Computed values

Zn4SiGeO8 (space group F-43m); DD-r2SCANH; calculated band gap 5.2 eV
Ca1 Cs2 I4 (space group I4/mmm), (001) in-plane biaxial strain of +0.8%; r2SCAN (remark: without LO-TO splitting); highest zone-center phonon frequency 177 cm⁻¹
Bi1 Ca2 La1 O6 (space group C2/m); PBEsol (remark: without LO-TO splitting); highest zone-center phonon frequency 623 cm⁻¹
HgTe (space group P3221), +2% biaxial strain in the (11-20) plane; PET-OMAD-S (machine-learned potential); energy relative to the unstrained cell 3.687 meV/atom; mean in-plane stress, positive in tension 0.998 GPa
Ag2 Ba1 Ca1 Sn2 (space group Imm2); PBEsol; formation energy -0.5 eV per atom
Cs2 Hg1 Po2 (space group C2/m), under uniaxial strain of +1% in the [001] direction; PBEsol+D3; calculated band gap 0.7 eV
β-dimagnesium silicide, (110) biaxial strain, ε∥ = +3%, ε⊥ = 0; PBEsol+D3(BJ); energy relative to the unstrained cell 16.59 meV/atom; mean in-plane stress, positive in tension 4.076 GPa
Ca2 Pt1 Se1 (space group P4/mmm), lattice parameters set to Ba2PtSe values; RS-DDH; calculated smallest direct gap 1.486 eV
Ag1 Au10 Zn1 (space group C2/m); r2SCAN+D3(BJ); volume 17 Å³ per atom
Cu2ZnCl4 (space group I-42m); HISS+SOC; calculated band gap 3.9 eV
La3AlC (space group Pm-3m); LDA; density of states within about 0.4 eV of the Fermi level 0.802 states/eV per atom
Hg1 S2 Sn1 (space group P3m1); N12-SX; calculated smallest direct gap 1.285 eV
Cu6 Ta1 Ti2 (space group P6/mmm); HSE06 (remark: doubtful: it includes the strain energy of another functional's geometry); formation energy 0.0 eV per atom
Ag2 Bi1 Ga1 S4 (space group I-4), lattice parameters set to Ag2BiGaSe4 values; PBEsol; lowest optical phonon at the zone centre (negative if imaginary) 33.55 cm⁻¹; mean electronic relative permittivity 8.030; long-wavelength refractive index (mean over directions) 2.834; birefringence (extraordinary less ordinary index) 0.101
Ga1 Mg1 Pd2 (space group P4/mmm); PBEsol; density of states within about 0.2 eV of the Fermi level 0.394 states/eV per atom; shear modulus (Hill average) 33.12 GPa; Young's modulus (Hill average) 91.30 GPa; elastic constant C11 147.3 GPa; elastic constant C12 123.8 GPa; elastic constant C13 118.5 GPa
Be1 Ca1 P4 Si1 Sn1 (space group I-4); LDA (remark: doubtful: it includes the strain energy of another functional's geometry); formation energy -0.3 eV per atom
Al2 Ga1 N1 P2 (space group Imm2), 4.5 GPa; vdW-DF2; calculated band gap 0.7 eV
ZnCd2HgSe4 (space group Pmm2); PBEsol; formation energy -0.5 eV per atom
Bi4 Rh4 S1 Se3 (space group R3), under uniaxial strain of +0.8% in the [11-20] direction; GW (G0W0@PBEsol); calculated band gap 0.6 eV
barium hexafluorostannate (space group R-3m); LDA (VWN); calculated band gap 5.0 eV
Ga1 In3 P3 Sb1 (space group Pm); AM05; formation energy -0.2 eV per atom
Ni3Ag2AuIn6 (space group R-3); r2SCAN; calculated band gap 0.0 eV
triiron silicide (space group Fm-3m); PET-OMat-S (machine-learned potential); volume 11 Å³ per atom [measured: volume = 11.34 Å³/atom (diffraction)]
AgCuSb (space group F-43m); r2SCAN-L; volume 20 Å³ per atom
Au1 Be1 O4 V1 (space group I-4), lattice parameters set to BeAgVO4 values; r2SCAN+D3(BJ) (remark: without LO-TO splitting); highest zone-center phonon frequency 884 cm⁻¹
Au2MgZnAs2 (space group P-4m2); r2SCAN (remark: doubtful: it relaxed to a cell whose proportions differ from the given one's by over 8%); volume 20 Å³ per atom
FeIr5 (space group Cmmm), +1.2% uniaxial strain along [100]; HSE06; calculated band gap 0.0 eV
ZnGe4O9 (space group C2); HSE06; calculated smallest direct gap 4.115 eV
Si1 Te1 Y2 (space group C2/m); rSCAN; calculated band gap 0.0 eV
C2 In1 Nb4 Zn1 (space group P-6m2); MACE-MPA-0 (machine-learned potential); volume 16 Å³ per atom
As1 Hf1 P1 Zr1 (space group R3m); r2SCAN; lattice constant a 3.704 Å; lattice constant c 19.30 Å; density 8.157 g/cm³; mean distance to the nearest neighbour 2.619 Å; mean distance from P to its 6 nearest neighbours 2.585 Å
ilmenite-type ZnSnO3 (space group R-3), +1.2% uniaxial strain along [0001]; PBEsol (remark: without LO-TO splitting); highest zone-center phonon frequency 603 cm⁻¹